Formula; Space group; Case; expt.; Functional; Remark; net spin moment [μB/atom]
CoAgCu2; P-6m2; (11-20) surface, 7.8 Å film; -; DFT (PBEsol); -; 0.43
InAl3Co2Mn2; #69; -; -; DFT-LDA; doubtful; 0.40
FeNi3; -; (111) surface slab, thickness of about 10 Å, with substitution of the outermost Ni by Pt; -; DFT (PBEsol); -; 1.15
CrNaS2 (11-20) surface; #164; thickness t = 7.0 Å; -; DFT (PBEsol); -; 0.75
VCsAs2Te7 (100) surface; #5; thickness t = 10.6 Å; -; AM05; -; 0.09
MnP; -; (001) film, about 9 Å thick, with As for the outermost P; -; RPBE; -; 0.96
AlFe; -; (110) surface slab, thickness of about 8 Å, with substitution of the outermost Al by Co; -; RPBE; -; 1.46
spinel CdCr2S4; Fd-3m; -; saturation moment per atom = 0.8571 μB; WC; -; 0.86
Fe6Mn (100) surface; #12; thickness t = 4.4 Å; -; DFT (PBEsol); -; 2.51
Co2CaP2 (100) surface; #139; thickness t = 3.9 Å; -; revPBE; -; 0.00
Na3MnCAsO7; P21/m; -; -; DFT (PBEsol); -; 0.38
NiPdCoMn; #25; -; -; DFT (PBEsol); -; 1.55
Ni; -; (0001) surface slab, thickness of about 10 Å, with substitution of the outermost Ni by Co; -; DFT-LDA; -; 1.04
FeMnTe2 (11-20) surface; #164; thickness t = 4.1 Å; -; DFT (PBE); -; 2.03
AuPd; -; (11-20) surface slab, ~7 Å slab cut parallel to {110} of the cubic parent structure, with Ni occupying the outermost Pd sites; -; DFT (PBE); -; 0.22
V2CO2; #119; free-standing 2D crystal, 3-layer; -; PBE+D3(BJ); -; 0.15